Relaxed structures from a DFT study of interstitial Fe in Si3N4 (P31c)

They can include metastable forms and reference structures, such as a clean host or a free molecule. Learned potentials proposed many of the starting structures, and made any amorphous part.

A periodic cell (FeN48Si36, charge -4), relaxed in DD-RSH-CAM with forces of up to 0.26 eV/Å left:
85
Lattice="3.8763 -6.7139 5.6197 -7.7525 0 5.6197 -3.8763 -6.7139 -5.6197" pbc="T T T"
N -3.963 -6.702 -3.95
N -2.743 -8.848 -2.591
N -6.374 -6.701 -2.562
N -2.673 -4.608 -2.559
N -1.68 -11.116 -1.252
N -5.575 -4.379 -1.275
N -5.083 -9.345 -1.245
N -3.951 -6.722 -1.198
N -8.797 -6.439 -1.25
N -1.173 -6.42 -1.206
N -1.184 -2.672 -1.24
Si -3.608 -8.41 -1.143
Si -5.559 -6.131 -1.127
Si -2.647 -5.584 -1.093
Si -1.315 -9.965 -0.01
Si -5.211 -3.16 -0.046
Si -2.372 -2.917 0.011
Si -6.231 -9.609 0.065
Si -7.994 -7.253 0.093
N -2.605 -8.864 0.18
N -6.355 -6.728 0.242
N -2.805 -4.553 0.254
N -1.155 -10.778 1.535
N -0.936 -7.082 1.524
N -8.98 -6.918 1.476
N -3.756 -6.773 1.474
N -4.932 -3.618 1.518
N -5.606 -9.138 1.565
Si -10.399 -7.812 1.64
Si -2.498 -7.83 1.582
N -1.747 -2.317 1.551
Si 0.299 -11.732 1.678
Si -1.69 -0.587 1.677
Si -5.488 -7.089 1.842
Si -3.83 -5.013 1.789
N -3.871 -11.235 2.543
N -0.017 -4.481 2.546
N -5.307 -5.534 2.63
N -7.764 -4.605 2.566
Si -4.133 -12.914 2.838
Si -2.315 -10.532 2.818
Si -5.232 -10.217 2.792
Si -0.213 -6.191 2.803
Si -6.119 -4.003 2.821
Si -1.402 -3.462 2.835
Si -7.972 -6.38 2.882
Si 1.543 -3.817 2.85
Si -9.06 -3.537 2.854
N -6.491 -11.394 3.047
N -2.692 -8.859 2.988
N -6.643 -2.204 3.019
N 1.425 -6.708 3.119
N -2.661 -4.596 3.054
Fe -6.545 -7.979 3.408
N -5.072 -9.347 4.338
N -1.028 -6.365 4.35
Si -5.562 -6.171 4.314
Si -3.6 -8.352 4.39
Si -6.448 -12.353 4.485
N -3.848 -6.698 4.524
Si 2.243 -6.138 4.506
Si -2.588 -5.586 4.462
N -5.713 -4.345 4.535
Si -7.465 -1.764 4.453
N 0.018 -8.868 5.168
N -7.698 -8.938 5.26
N -3.927 -2.228 5.416
Si -7.814 -7.174 5.519
Si -0.24 -7.238 5.61
Si -6.161 -9.62 5.675
Si -5.291 -3.266 5.707
N -6.586 -11.296 5.846
N -2.651 -8.77 5.759
N 1.392 -6.701 5.886
N -2.719 -4.591 5.855
N -6.576 -2.109 5.879
N -6.266 -6.636 6.027
N -5.554 -9.072 7.204
N -1.041 -7.051 7.162
Si -2.58 -7.909 7.273
Si -5.501 -7.307 7.34
N -3.868 -6.743 7.339
Si -3.585 -5.043 7.28
N -5.029 -4.065 7.251
N -3.896 -6.747 10.128

A periodic cell (FeN48Si36, charge -2), relaxed in r2SCAN with forces of up to 0.18 eV/Å left:
85
Lattice="3.8763 -6.7139 5.6197 -7.7525 0 5.6197 -3.8763 -6.7139 -5.6197" pbc="T T T"
N -4.036 -6.749 -3.936
N -2.698 -8.782 -2.625
N -6.369 -6.696 -2.603
N -2.764 -4.477 -2.467
N -8.744 -6.511 -1.402
N -1.713 -11.091 -1.269
N -5.027 -9.345 -1.255
N -5.618 -4.418 -1.264
Si -3.555 -8.401 -1.193
N -3.88 -6.703 -1.156
N -1.029 -6.383 -1.196
Si -5.522 -6.158 -1.187
N -1.178 -2.635 -1.239
Si -2.574 -5.581 -1.145
Si -1.361 -9.988 0.028
Si -6.192 -9.613 0.012
Si -7.971 -7.308 0.008
Si -0.228 -7.253 0.047
Si -5.264 -3.3 0.012
Si -2.343 -2.921 0.011
N -2.64 -8.816 0.227
N -6.287 -6.8 0.188
N -2.687 -4.601 0.268
Fe -9.121 -5.755 1.117
N -1.156 -10.808 1.549
N -5.596 -9.05 1.564
Si -10.233 -7.61 1.563
N -1.036 -7.019 1.571
N -5.064 -4.105 1.555
N -1.78 -2.343 1.551
Si -1.716 -0.614 1.642
Si 0.335 -11.818 1.701
Si -2.575 -7.838 1.656
N -8.391 -7.553 1.729
Si -5.539 -7.311 1.658
N -3.892 -6.726 1.677
Si -3.586 -5.025 1.68
N -3.89 -11.176 2.479
N -7.807 -4.502 2.524
N -0.004 -4.454 2.504
Si -4.108 -12.873 2.748
Si -2.31 -10.543 2.805
Si -5.267 -10.187 2.844
Si -0.223 -6.138 2.821
Si -6.226 -3.848 2.831
Si 1.567 -3.738 2.807
Si -9.155 -3.449 2.848
Si -1.366 -3.433 2.829
Si -7.982 -6.291 2.871
N -2.671 -8.851 3.044
N 1.41 -6.68 3.045
N -6.585 -2.155 3.034
N -6.503 -11.369 3.112
N -6.279 -6.653 3.068
N -2.643 -4.605 3.061
N -1.042 -6.407 4.336
N -5.046 -9.323 4.357
N -5.602 -4.393 4.378
Si -3.573 -8.415 4.461
N -3.872 -6.711 4.497
Si -5.499 -6.115 4.49
Si 2.237 -6.117 4.47
Si -2.563 -5.588 4.49
Si -7.457 -1.721 4.489
Si -6.363 -12.455 4.619
N -3.865 -2.287 5.209
N -0.037 -8.984 5.295
N -7.768 -8.932 5.332
Si -6.192 -9.559 5.642
Si -0.251 -7.294 5.59
Si -5.236 -3.243 5.642
N 1.369 -6.75 5.822
N -6.557 -11.225 5.87
N -2.657 -8.844 5.851
N -6.327 -6.737 5.869
N -2.651 -4.596 5.886
N -6.521 -2.117 5.855
N -1.05 -7.036 7.108
N -5.571 -9.014 7.184
N -5.024 -4.082 7.175
Si -2.577 -7.849 7.281
Si -5.506 -7.285 7.297
N -3.881 -6.714 7.29
Si -3.552 -5.009 7.332
N -3.912 -6.738 10.093

A periodic cell (FeN48Si36, charge -3, atomic moments summing to 1.1 μB), relaxed in r2SCAN:
85
Lattice="3.8763 -6.7139 5.6197 -7.7525 0 5.6197 -3.8763 -6.7139 -5.6197" pbc="T T T"
N -3.939 -6.756 -3.904
N -2.687 -8.795 -2.655
N -6.333 -6.681 -2.555
N -2.631 -4.648 -2.586
N -2.177 -10.969 -1.28
N -5.003 -9.335 -1.272
N -8.751 -6.433 -1.267
N -1.132 -2.723 -1.261
Si -3.492 -8.433 -1.157
N -0.988 -6.446 -1.235
Si -5.478 -6.13 -1.153
Si -2.536 -5.611 -1.166
N -5.589 -4.393 -1.194
N -3.857 -6.725 -1.127
N -0.29 -11.605 -0.211
Si -1.24 -10.117 -0.006
Si -6.129 -9.592 0.025
Si -7.936 -7.276 -0.03
Si -0.156 -7.341 0.049
Si -5.217 -3.243 0.027
Si -2.296 -2.901 -0.007
N -2.527 -8.778 0.213
N -6.29 -6.758 0.239
N -2.667 -4.588 0.228
Fe -9.269 -5.008 0.829
Si 0.25 -11.742 1.465
N -8.752 -6.998 1.529
N -5.013 -4.094 1.544
N -1.758 -2.304 1.544
N -5.536 -9.024 1.564
Si -10.352 -7.782 1.593
Si -2.495 -7.84 1.645
N -0.971 -7.022 1.572
N -1.151 -10.663 1.715
Si -5.462 -7.298 1.667
N -3.839 -6.713 1.677
Si -3.543 -5.016 1.655
Si -1.665 -0.573 1.662
N -0.076 -4.442 2.328
N -7.747 -4.506 2.475
N -3.87 -11.147 2.585
Si -0.167 -6.109 2.816
Si -6.167 -3.835 2.802
Si 1.471 -3.775 2.765
Si -9.158 -3.447 2.764
Si -1.369 -3.419 2.799
Si -4.098 -12.841 2.855
Si -2.298 -10.478 2.897
Si -5.231 -10.127 2.901
Si -7.943 -6.196 2.868
N -6.292 -6.685 3.05
N -6.498 -2.169 3.004
N -6.495 -11.283 3.088
N -2.649 -8.788 3.074
N 1.469 -6.559 3.083
N -2.651 -4.565 3.057
N -5.016 -9.187 4.344
N -5.566 -4.388 4.349
N -1.001 -6.352 4.35
Si -7.443 -1.754 4.41
Si -3.544 -8.346 4.47
N -3.847 -6.65 4.483
Si -5.488 -6.123 4.495
Si -2.53 -5.549 4.48
Si 2.368 -5.914 4.588
Si -6.579 -12.257 4.652
N 0.009 -8.93 5.309
N -3.838 -2.252 5.328
N -7.626 -9.007 5.384
Si -0.183 -7.221 5.625
Si -5.211 -3.263 5.635
Si -5.988 -9.699 5.761
N -6.485 -2.108 5.816
N -2.607 -8.782 5.855
N -6.305 -6.678 5.882
N 1.429 -6.699 5.866
N -2.629 -4.549 5.873
N -1.003 -6.988 7.165
N -3.827 -6.645 7.245
N -5.03 -4.067 7.171
N -5.48 -8.871 7.261
Si -2.543 -7.796 7.289
Si -5.47 -7.175 7.345
Si -3.525 -4.958 7.32
N -3.871 -6.853 9.916
